1. Ge<sub>2</sub>SSe(010) surface (Cm, no. 8), 5.8 Å thick film: GLLB-SC calculated E<sub>g</sub> 0.9 eV [measured: bulk Ge2SSe (alloy, Pnma): band gap = 1.28 eV (optical absorption)]
2. Al<sub>3</sub>Se<sub>2</sub>S, sheet: DFT-LDA E<sub>form</sub> -0.8 eV/atom
3. BiPd (P63/mmc), (11-20) surface, 6.4 Å film: DFT (PBEsol) N(E) within ~0.2 eV of E<sub>F</sub> 0.749 states/eV per atom
4. Li<sub>2</sub>Ag(11-20) surface (R3m, no. 160), 7.4 Å thick film: DFT (PBE) specific surface energy 0.5 J/m²
5. scheelite lanthanum niobate(001) surface, 5.9 Å thick film: DFT (PBEsol) specific surface energy 0.7 J/m²
6. Cu<sub>2</sub>SSe (P3m1, no. 156), V<sub>Se</sub><sup>0</sup> (site 3 of 3), 36-atom simulation cell: DFT (PBE) mean outward relaxation of the nearest neighbours around the defect 0.883 angstrom, largest displacement of a host atom 1.154 angstrom
7. InAlPSb(11-20) surface (P3m1, no. 156), 8.6 Å thick film: HSEsol electron affinity χ 3.8 eV
8. chalcopyrite CdSnSb<sub>2</sub>, Au<sub>Cd</sub>, biaxial ε<sub>∥</sub> = +0.75% on (001), doping level 1/8: DFT (PBEsol) a-axis lattice constant 6.545 angstrom, cell length c 12.74 angstrom, mean dopant-site bond length (CN = 4) 2.670 angstrom, relative change in volume per atom -0.213 %